Calculations on CaTiAu2Ge in I-4m2 with r²SCAN yield a density of states within about 0.2 eV of the Fermi level of 0.537 states/eV per atom, a Drude plasma energy (mean over directions) of 3.179 eV, a Drude plasma energy (in the basal plane) of 3.184 eV, a Drude plasma energy (along c) of 3.170 eV, a resistivity times mean free path, ρλ (mean over directions) of 20.49 10⁻¹⁶ Ω m² and a resistivity times mean free path, ρλ (in the basal plane) of 20.50 10⁻¹⁶ Ω m².
With HISS, we obtain for Cs2KRbAu4Se4 in Imm2 (-2% uniaxial strain along [100]) a calculated smallest direct gap of 3.154 eV.
With r²SCAN, we obtain for Zr2Al in I4/mcm a density of 5.513 g/cm³, a mean distance to the nearest neighbour of 2.852 Å, a lattice constant a of 6.832 Å, a lattice constant c of 5.406 Å and a mean distance from the Al site to its 10 nearest neighbours of 2.882 Å. When it is measured, a = 6.854, c = 5.501 Å (powder, X-ray diffraction). When Zr2Al (phase not stated) is measured, the density is 5.654 g/cm³ (X-ray density).
Calculations on trigonal KScSe₂ in No. 164 with r²SCAN yield a lattice constant a of 3.972 Å, a lattice constant c of 7.727 Å, a density of 3.806 g/cm³ and a mean distance to the nearest neighbour of 2.879 Å.